DFT results

Y3TiRu4 (P4/mmm) by GGA-PBEsol -> G_VRH 53.77 GPa, Hill-averaged Young's modulus 143.4 GPa, elastic stiffness coefficient c11 252.4 GPa, elastic stiffness coefficient c12 88.70 GPa, elastic stiffness coefficient c13 92.08 GPa, elastic stiffness coefficient c33 240.3 GPa
Mg4TaPN6 (Cm) by r²SCAN (remark: doubtful) -> electron band mass 0.94 m0
FrPdS2 (Cmcm) by PET-MAD-S 1.6 (machine-learned potential) (remark: doubtful: it relaxed to a cell whose proportions differ from the given one's by over 8%) -> minimum optical phonon frequency ω_min at the Γ point (imaginary modes negative) -27.82 cm-1
Y2Zn2Al4SiGe (Amm2) by HSE -> formation energy from the elements -0.38 eV atom⁻¹
BaCdF4 (Cmc21), using the BaMgF4 cell parameters by r²SCAN -> calculated min. direct gap 5.155 eV
Lu3TaO7 (C2221) by r²SCAN (remark: without LO-TO splitting) -> ω_max(Γ) 912 cm-1
NaAg3TiSe4 (P-43m) by r²SCAN -> calculated min. direct gap 1.851 eV
VMoGe4 (C2/m) by HSE12 -> D(E) averaged from about 0.4 eV below to about 0.4 eV above EF 0.275 states/eV per atom
PbFCl-type BaFCl, [001]–[110] shear strain: +2.4% by vdW-DF-cx (remark: without LO-TO splitting) -> ω_max(Γ) 296 cm-1
KLiCdO2 (C2/m) by r²SCAN (remark: doubtful) -> hole effective mass (harmonic mean over directions) 2.306 m0
AgCuZnGeTe4 (I-4), -0.75% isotropic strain within the (001) plane by r²SCAN (remark: without LO-TO splitting) -> ω_max(Γ) 221 cm-1
Sr2Pt2Al (Immm), using the Sr2Pt2Sn cell parameters by GGA-PBEsol -> electron-phonon coupling strength λ 0.296, electronic mean free path at T = 300 K 10.59 nm
TaNb2VN4 (P3m1) by DFT-LDA -> D(E) averaged from about 0.2 eV below to about 0.2 eV above EF 0.141 states/eV per atom
Al2BP3 (I-4m2) by GGA-PBEsol (remark: without LO-TO splitting) -> ω_max(Γ) 640 cm-1
33R-SiC (R3m), +3% biaxial strain in the (0001) plane, other dimensions held by r²SCAN -> static relative permittivity 10.3 [experiment: unstrained SiC (α, P63mc): static permittivity = 9.7 (static (0 Hz))]
AuGeAs2 (C2/m), +3% biaxial (100) strain at constant perpendicular cell length by r²SCAN -> avg. NN distance rNN 2.580 angstrom, distance from gold to the closest atom in its first coordination shell 2.543 angstrom, maximum distance from Au to its first-shell neighbors 2.849 angstrom
T2-MgAl2C2 by GGA-PBEsol -> V/N 11.4 Å^3/atom [experiment: volume = 11.49 Å³/atom (298 K, diffraction)]
Mg2SiTe4 (I-42m) by HSE -> calculated band gap Eg 2.36 eV
TaOsRh2 (C2/m) by HSE -> V/N 14.4 Å^3/atom
VSb2 (I4/mcm), -3% biaxial (110) strain at constant perpendicular cell length by PET-OMat-S (machine-learned potential) -> minimum optical phonon frequency ω_min at the Γ point (imaginary modes negative) 109.9 cm-1
Rb2InBiIBr5 (P1) by MS-B86bl -> calculated band gap Eg 1.16 eV
BaSr2NiO4 (C2/c), at 5 GPa by GGA-PBEsol -> V/N 15.2 Å^3/atom
SrNb2O6 (C2/m) by GGA-PBEsol -> formation energy from the elements -2.92 eV atom⁻¹
B3AlP2Sb2 (P3m1) by r²SCAN (remark: doubtful: the gap is so narrow that the bands may be inverted) -> electron band mass 0.33 m0